Calculated properties

Calculations on KNaFeF4 (space group I4mm) with PBE+U yield a net magnetic moment μ of 0.00 μB per atom. Calculations on rhombohedral BaCr$_{2}$Fe$_{2}$O$_{7}$ (space group R32, No. 155) with r2SCAN yield a net magnetic moment μ of 0.00 μB per atom. Calculations on a 2D sheet of MnBi$_{2}$Te$_{4}$ with rSCAN yield a net magnetic moment μ of 0.71 μB per atom. With LDA, we obtain for ReNbTe4 (space group P3m1) a net magnetic moment μ of 0.12 μB per atom. Calculations on cubic MnPtNi$_{6}$ (space group Fm$\bar{3}$m, No. 225) (+2.4% isotropic strain within the (111) plane) with PBEsol yield a net magnetic moment μ of 0.96 μB per atom. With PBE+U, we obtain for orthorhombic barium metavanadate (space group C222, No. 21) a net magnetic moment μ of 0.00 μB per atom. Calculations on hexagonal V$_{9}$W$_{4}$As (space group P6$_{3}$/mmc, No. 194) with PBE yield a net magnetic moment μ of 0.00 μB per atom. Calculations on orthorhombic Ca$_{2}$FeF$_{6}$ (space group Cmce, No. 64) with PBE+U yield a net magnetic moment μ of 0.00 μB per atom. With PBEsol, we obtain for orthorhombic manganese(II) sulfide (space group Cmc2$_{1}$, No. 36) (sheared by +4.5% between the [100] and [010] axes) a net magnetic moment μ of 0.00 μB per atom. With r2SCAN, we obtain for monoclinic RbKMnO$_{2}$ (space group C2/c, No. 15) a net magnetic moment μ of 0.00 μB per atom. Calculations on cubic Na$_{4}$MnCu$_{3}$F$_{12}$ (space group Im$\bar{3}$m, No. 229) with r2SCAN yield a net magnetic moment μ of 0.28 μB per atom. Calculations on rhombohedral Ti$_{3}$VO$_{6}$ (space group R3, No. 146) with PBE yield a net magnetic moment μ of 0.11 μB per atom. With PBE, we obtain for trigonal GdMn$_{2}$Sb$_{2}$ (space group P$\bar{3}$m1, No. 164) a net magnetic moment μ of 3.03 μB per atom. With r2SCAN, we obtain for rhombohedral CoCu (space group R$\bar{3}$m, No. 166) a net magnetic moment μ of 0.88 μB per atom. Calculations on tetragonal La$_{2}$CrO$_{4}$ (space group I4/mmm, No. 139) with PBE (remark: doubtful) yield a net magnetic moment μ of 0.35 μB per atom. With PBE, we obtain for Fe3Pt2Ni7 (space group Pmmm) a net magnetic moment μ of 1.18 μB per atom. Calculations on rhombohedral Ru$_{2}$Ir$_{2}$Co (space group R3m, No. 160) with PBEsol yield a net magnetic moment μ of 0.26 μB per atom. With r2SCAN, we obtain for VC (space group P-6m2) (-2% biaxial strain in the (0001) plane) a net magnetic moment μ of 0.40 μB per atom. With PBE, we obtain for rhombohedral RuCo$_{3}$ (space group R$\bar{3}$m, No. 166) (-3% isotropic strain within the (0001) plane) a net magnetic moment μ of 1.01 μB per atom. Calculations on orthorhombic FeCo$_{3}$ (space group Pmm2, No. 25) (+0.5% isotropic strain within the (001) plane) with rev-vdW-DF2 yield a net magnetic moment μ of 1.76 μB per atom. With LDA, we obtain for monoclinic Ni$_{4}$SiPd$_{3}$ (space group Pm, No. 6) (moments aligned ferromagnetically) a net magnetic moment μ of 0.01 μB per atom. In experiments on Co0.5Mn0.5B (alloy, Pnma), the saturation moment per atom is 0.4245 μB (VSM). With PBE, we obtain for MnCoB2 (space group Pmn21) a net magnetic moment μ of 0.49 μB per atom. Calculations on cubic Ag$_{2}$CoSn (space group Fm$\bar{3}$m, No. 225) with PBEsol yield a net magnetic moment μ of 0.36 μB per atom. Calculations on MnFeGe4 (space group I422) (+2% biaxial strain in the (100) plane) with PBEsol yield a net magnetic moment μ of 0.43 μB per atom.